Calculated properties

Task: estimate the PET-OMAD-S+D3(BJ) (machine-learned potential) result for GaAlNP (space group P3m1).
Answer: heat of formation -0.55 eV per atom

Task: estimate the WC result for SiGe3O8 (space group P3) (remark: doubtful: it includes the strain energy of another functional's geometry).
Answer: heat of formation -1.86 eV per atom

Task: estimate the DFT-LDA result for Ir$_2$PtNiSi$_4$ (space group Pm) (remark: doubtful: it includes the strain energy of another functional's geometry).
Answer: heat of formation -0.70 eV per atom

Q: What does GGA-PBE give for TaCo$_2$Cu (space group P3m1) (remark: doubtful: it includes the strain energy of another functional's geometry)?
A: The heat of formation is 0.27 eV per atom.

Q: What does PET-MAD-S 1.6 (machine-learned potential) give for WP (space group P-6m2)?
A: The heat of formation is -0.40 eV per atom.

Task: estimate the SevenNet-l3i5 (machine-learned potential) result for a 2D slab of ordered MoTe₀.₂₅Se₀.₂₅S₁.₅.
Answer: heat of formation -0.77 eV per atom

Task: estimate the GGA-PBE result for CoCuSi4 (space group R-3m).
Answer: heat of formation -0.16 eV per atom

Task: estimate the GGA-PBE result for ScInO$_3$ (space group R3c).
Answer: heat of formation -2.65 eV per atom

Experiment gives GeBi2Te4 (alloy, R-3m) a formation enthalpy of -0.1688 eV/atom (quantitative DTA).
Task: estimate the rVV10 result for GeBi$_2$Te$_4$ (space group R3m).
Answer: heat of formation -0.18 eV per atom

Experimentally, ZnSiO3 (orthorhombic, Pbca) has a formation enthalpy of -1232 kJ/mol.
Q: What does GGA-PBE give for ilmenite-type ZnSiO3 (space group R-3)?
A: The heat of formation is -2.10 eV per atom.

Q: What does DFT-LDA give for Nb$_2$AsP (space group Imm2) (remark: doubtful: it includes the strain energy of another functional's geometry)?
A: The heat of formation is -0.92 eV per atom.

Q: What does DFT-LDA give for Al$_5$PAs$_4$ (space group I-4) (remark: doubtful: it includes the strain energy of another functional's geometry)?
A: The heat of formation is -0.52 eV per atom.

Q: What does r²SCAN give for MoW$_3$Pt$_6$Au$_6$ (space group I4mm) (remark: doubtful: it includes the strain energy of another functional's geometry)?
A: The heat of formation is 0.39 eV per atom.

Task: estimate the DFT-LDA result for TaWSe$_4$ (space group C2/m) (remark: doubtful: it includes the strain energy of another functional's geometry).
Answer: heat of formation -0.66 eV per atom

Task: estimate the PET-OMat-S (machine-learned potential) result for Fe$_3$Ni$_5$ (space group Amm2).
Answer: heat of formation -0.02 eV per atom

Q: What does GGA-PBE give for MgZnAl$_4$S$_8$ (space group F-43m)?
A: The heat of formation is -1.11 eV per atom.

Task: estimate the GGA-PBEsol result for Cs$_2$Mg$_2$Br$_3$I$_3$ (space group Pm).
Answer: heat of formation -1.64 eV per atom

As measured, MoTe2 (P21/m) has a formation enthalpy of -84 kJ/mol (powder, 298.15 K, quoted from O'Hare and Hope).
Q: What does PET-MAD-S 1.6 (machine-learned potential) give for beta-MoTe$_2$ (remark: doubtful: it includes the strain energy of another functional's geometry)?
A: The heat of formation is -0.26 eV per atom.

Q: What does PBE+D3(BJ) give for Mo₂ReS₅Se (space group Cm)?
A: The heat of formation is -0.77 eV per atom.

Q: What does revPBE give for Ni$_2$Ag$_3$ (space group C2/m) (remark: doubtful: it includes the strain energy of another functional's geometry)?
A: The heat of formation is 0.23 eV per atom.

Task: estimate the DFT-LDA result for Ba₂RuSnO₆ (space group Fm-3m).
Answer: heat of formation -2.29 eV per atom

Q: What does GGA-PBE give for Mg$_2$CdAg$_3$ (space group P-3m1)?
A: The heat of formation is -0.20 eV per atom.

Q: What does r²SCAN give for Hf$_2$NiPtGe$_2$ (space group P-4m2)?
A: The heat of formation is -0.91 eV per atom.

Q: What does MACE-MPA-0 (machine-learned potential) give for In$_3$AlSb$_2$P$_2$ (space group Pmm2)?
A: The heat of formation is -0.18 eV per atom.

Task: estimate the LAK result for LaYGa$_2$O$_6$ (space group I-42m) (remark: doubtful: it includes the strain energy of another functional's geometry).
Answer: heat of formation -2.99 eV per atom

Q: What does RPBE+D3+SOC give for CsLaSi4 (space group C2221) (remark: doubtful: it includes the strain energy of another functional's geometry)?
A: The heat of formation is -0.08 eV per atom.

Task: estimate the SevenNet-l3i5 (machine-learned potential) result for tetragonal FeTe (remark: doubtful: it includes the strain energy of another functional's geometry).
Answer: heat of formation -0.10 eV per atom

As measured, SiO2 (P43212) has a formation enthalpy of -216.9 kcal/mol (α-cristobalite, 298 K).
Task: estimate the GGA-PBE result for alpha-cristobalite SiO2 (space group P43212) (remark: doubtful: it includes the strain energy of another functional's geometry).
Answer: heat of formation -2.80 eV per atom

Task: estimate the rSCAN result for a nanosheet of WMoTeS$_3$ (remark: doubtful: it includes the strain energy of another functional's geometry).
Answer: heat of formation -0.69 eV per atom

Task: estimate the GGA-PBEsol result for FeCoB (space group Ima2).
Answer: heat of formation -0.34 eV per atom

Q: What does SevenNet-l3i5 (machine-learned potential) give for PbSi2N4 (space group Cc)?
A: The heat of formation is -0.14 eV per atom.

Task: estimate the rSCAN result for HfSnW$_2$O$_{10}$ (space group Pm) (remark: doubtful: it includes the strain energy of another functional's geometry).
Answer: heat of formation -2.39 eV per atom